Mo2CrN3 (No. 36), +2.4% biaxial strain parallel to (001) / PBEsol / average volume per atom 9.5 Å³/atom
ZnGeAs2 (zinc germanium arsenide) (No. 115) / SevenNet-l3i5 (machine-learned potential) / average volume per atom 23.6 Å³/atom [lab value: ZnGeAs2 (I-42d): volume 22.40 Å³/atom (diffraction)]
MoCoSi (No. 38), [001] axis strained uniaxially by +1% / PBEsol / average volume per atom 12.0 Å³/atom
Pb2SnTiO6 (No. 225) / PBEsol / average volume per atom 12.8 Å³/atom
ZrWMo4N6 (No. 156), [1-100] axis strained uniaxially by -3% / PBEsol / average volume per atom 10.0 Å³/atom
Mg2ZnO3 (No. 164), -1.2% biaxial strain parallel to (0001) / LDA / average volume per atom 9.0 Å³/atom
otavite (cadmium carbonate) / PBEsol / average volume per atom 11.4 Å³/atom [lab value: volume 11.39 Å³/atom (diffraction)]
Cs2Zn3N2Se (No. 191), 4.5 GPa / PBE / average volume per atom 26.4 Å³/atom
ordered PtNiGe0.5Si1.5 (No. 6), +1.6% biaxial strain parallel to (100) / PBE / average volume per atom 14.5 Å³/atom
SbBN2 (No. 160) / PBEsol / average volume per atom 10.5 Å³/atom
Fe2GeS4 (iron germanium sulfide) (No. 227) / PET-OMat-S (machine-learned potential) / average volume per atom 16.6 Å³/atom
MnCoSn4 (I422), +2.25% biaxial strain in the (110) plane / MACE-MPA-0 (machine-learned potential) / average volume per atom 20.1 Å³/atom
Sn3PbSe2Te2 (I4/mmm) / optB88-vdW / average volume per atom 31.7 Å³/atom
Hg2TeS (Imma) / PET-MAD-S 1.6 (machine-learned potential) / average volume per atom 38.8 Å³/atom
rock-salt lithium chloride (No. 225), [001] axis strained uniaxially by +1.6% / PET-OMat-S (machine-learned potential) / average volume per atom 17.1 Å³/atom [lab value: unstrained LiCl (Fm-3m): volume 17.00 Å³/atom (diffraction)]
ThGe2 (thorium digermanide) (No. 141), -2.25% biaxial strain parallel to (001) / PBEsol / average volume per atom 21.8 Å³/atom
MgZnO2 (P-4m2), +2.4% biaxial strain in the (001) plane / optB88-vdW / average volume per atom 12.4 Å³/atom
Ti2Ru4IrAl3 (P4mm), -2.4% biaxial strain in the (001) plane / SevenNet-0 (machine-learned potential) / average volume per atom 13.8 Å³/atom
Pb3Nb2SnO9 (No. 6) / r2SCAN / average volume per atom 15.6 Å³/atom
CuO (copper(II) oxide) (No. 186) / PBEsol / average volume per atom 11.0 Å³/atom [lab value: CuO (C2/c): volume 10.13 Å³/atom (diffraction)]
ZnSnS2 (No. 166) / WC / average volume per atom 19.8 Å³/atom
CuFeC2O6 (R-3) / PET-OMat-S (machine-learned potential) / average volume per atom 9.8 Å³/atom
HfTi2N3 (No. 164) / PBEsol / average volume per atom 10.0 Å³/atom
ordered Hf0.5Zr0.5N (No. 12), [001] axis strained uniaxially by +1.5% / PBE / average volume per atom 12.1 Å³/atom